Simulation summary

crystal	space group	case	functional	remark	calculated VBM–CBM gap [eV]	experiment
Zr2HgN	Cmcm	-	DFT-HSE06	-	0.00	-
MgGa4As4Se	R3m	-	TPSS	-	0.44	-
PbCdSnSe<sub>3</sub>	P3m1	-	WC	doubtful: the gap is so narrow that the bands may be crossed or inverted	0.14	-
AgCd<sub>2</sub>InS<sub>4</sub>	I-42m	-	evGW0@PBEsol	-	1.57	-
PtCoO<sub>2</sub>	R-3m	[1-100], [11-20] shear strain component = +4.5%	DFT-PBEsol	-	0.00	unstrained PtCoO2 (delafossite 3R, R-3m): band gap 0 eV (metallic, no gap)
Mg4HgS2Se3	R3m	-	r²SCAN+rVV10	-	1.25	-
gallium orthotantalate	Cmmm	[010] axis strained uniaxially by +2%	MS2	-	2.27	unstrained GaTaO4 (P2/c): band gap 4.61 eV (powder, diffuse reflectance)
IrIn<sub>2</sub>	I4/mcm	-	optB88-vdW	-	0.00	-
WNi<sub>3</sub>	P6<sub>3</sub>/mmc	-	r²SCAN+rVV10	-	0.00	-
AlGaN<sub>2</sub>	Pmn2<sub>1</sub>	-	DFT-r2SCAN	-	3.44	-
Mg6TiO8	Fm-3m	-1.5% uniaxial strain along [001]	DSH	-	7.74	-
BaCoO<sub>2</sub>	Cmcm	-	DFT-HSE06	-	2.28	-